DFT results

| crystal | symmetry | system | functional | remark | result | expt. |
|---|---|---|---|---|---|---|
| TaNb2Ru9 | Cmmm | +1.6% biaxial strain in the (100) plane | r²SCAN | - | longest Nb bond length in the first coordination shell 2.785 angstrom; out-of-plane strain ε_⊥ for the (100) orientation -1.105 % | - |
| SnSi3O8 | P3 | at 1.5 GPa | r²SCAN | - | theoretical band gap 4.2 eV | - |
| α-quartz SiO2 | - | - | GGA-PBE | - | theoretical min. direct gap 5.898 eV | SiO2 (P42/mnm): optical gap = 8.75 eV (single crystal, 290 K, optical absorption threshold) |
| Al3GaP2As2 | Fmm2 | - | RPBE | - | atomic volume 23 Å3/atom | - |
| Ti3Hf2C2N3 | Imm2 | - | GGA-PBE | - | atomic volume 11 Å3/atom | - |
| γ-CuBr | - | - | PBEsol+D3(BJ) | - | atomic volume 21 Å3/atom | volume = 23.03 Å³/atom (diffraction) |
| RbAgCuBr4 | P4_2/mmc | +2% biaxial strain in the (100) plane, other dimensions held | GGA-PBEsol | - | mean distance to the closest neighbouring atom 2.622 angstrom; shortest Br–neighbor distance in the first coordination shell 2.439 angstrom; longest Br bond length in the first coordination shell 2.651 angstrom | - |
| Zr2PtNiSn2 | R3m | - | GGA-PBEsol | - | unit-cell parameter a 4.393 angstrom; length of lattice vector c 21.51 angstrom; theoretical density 9.335 g/cm^3; mean distance to the closest neighbouring atom 2.648 angstrom | - |
| WCo5 | P2/m | on the lattice of WMo5 | GGA-PBEsol | - | net magnetic moment μ 1.4 μ_B/atom | - |
| LaNi2Sn2 | I4/mmm | - | GGA-PBEsol | - | density of states within about 0.2 eV of the Fermi energy 0.758 states/eV per atom | - |
| delafossite CuAlO2 | R-3m | +1.6% biaxial strain in the (0001) plane | PET-OMat-S (machine-learned potential) | - | energy relative to the unstrained structure 4.968 meV/atom; average of the two in-plane principal stresses (tension taken as positive) 4.690 GPa | - |
| WMo2Si6 | C222 | -4.5% uniaxial strain along [010] | DFT-LDA | - | theoretical band gap 0.0 eV | - |
| GaAlNP | P3m1 | - | vdW-DF-cx | - | formation energy from the elements -0.5 eV atom⁻¹ | - |
| Si11C | Pm | -0.5% biaxial strain in the (001) plane | r²SCAN | - | atomic volume 18 Å3/atom | - |
| InCuO | Aem2 | -1.5% uniaxial strain along [100], other dimensions held | GGA-PBEsol | - | mean distance to the closest neighbouring atom 1.979 angstrom; shortest In–neighbor distance in the first coordination shell 2.096 angstrom; longest In bond length in the first coordination shell 2.536 angstrom | - |
| TaVSe5 | I4mm | at 4.5 GPa | GGA-PBE | - | atomic volume 33 Å3/atom | - |
| hexagonal CdTe | - | - | GGA-PBE | - | theoretical min. direct gap 0.611 eV | CdTe (P63mc): band gap = 1.47 eV (film, UV-Vis absorption) |
| diamond-cubic Ge | Fd-3m | - | GFN1-xTB (tight binding) | - | atomic volume 24 Å3/atom | volume = 22.64 Å³/atom (298 K, diffraction) |
| Ti3Ta2Al11 | P4mm | +3.6% uniaxial strain along [100] | GGA-PBEsol | doubtful | length of lattice vector c 16.42 angstrom | - |
| Sb2Se3 | Pnma | -2% biaxial strain in the (100) plane | PBE+D3(BJ) | - | longest Sb bond length in the first coordination shell 3.044 angstrom; out-of-plane strain ε_⊥ for the (100) orientation 2.211 % | - |
| TiTaAl2 | Amm2 | +1% biaxial strain in the (010) plane | PET-MAD-S 1.6 (machine-learned potential) | - | energy relative to the unstrained structure 2.598 meV/atom; average of the two in-plane principal stresses (tension taken as positive) 2.472 GPa | - |
| ordered Sc0.5Al0.5N | R-3m | +3% uniaxial strain along [11-20] | HSE | - | theoretical min. direct gap 3.853 eV | - |
| Fe4Co5Pt | Cmmm | - | SevenNet-0 (machine-learned potential) | doubtful: it relaxed to a cell whose proportions differ from the given one's by over 8% | atomic volume 12 Å3/atom | - |
| Hf2Ti2CN | Pm | - | GGA-PBE | - | theoretical band gap 0.0 eV | - |
| ordered GaSb0.75P0.25 | P-43m | - | GGA-PBEsol | - | Poisson's ratio (Hill) 0.252; Vickers hardness H_V from an empirical formula 5.154 GPa; polycrystalline P-wave velocity 4.391 km s⁻¹; S-wave velocity of the polycrystalline material 2.527 km s⁻¹; Debye temperature Θ_D from the average sound velocity 281.2 K | - |
| MgHfO3 | I4/mcm | - | GGA-PBE | - | lowest zone-centre optic mode frequency (negative when imaginary) -275.7 cm-1 | - |
| ordered Mg7Al0.5Ga0.5 | Amm2 | +4.5% shear strain between [100] and [001] | GGA-PBEsol | - | density of states within about 0.4 eV of the Fermi energy 0.385 states/eV per atom; shear component of the stress tensor 0.598 GPa | - |
| MnSiN2 | Pna2_1 | spins ferromagnetic | r²SCAN | - | atomic volume 11 Å3/atom | MnSiN2 (Pna21): volume = 10.83 Å³/atom (diffraction) |
| MgHgZnSe3 | P3m1 | - | SevenNet-l3i5 (machine-learned potential) | - | lowest zone-centre optic mode frequency (negative when imaginary) -64.52 cm-1 | - |
| Pt3NiAl4 | R3 | - | GGA-PBE | - | atomic volume 14 Å3/atom | - |
| zinc-blende LiCl | - | - | PBE0 | - | theoretical min. direct gap 8.198 eV | LiCl (Fm-3m): band gap = 9.4 eV |
| CuPt-ordered In0.5Ga0.5P | - | at 4.5 GPa | WC | without LO-TO splitting | highest optical phonon frequency at Γ 380 cm-1 | In0.5Ga0.5P (alloy, F-43m) at ambient pressure: highest zone-centre phonon = 372 cm⁻¹ (infrared transmission) |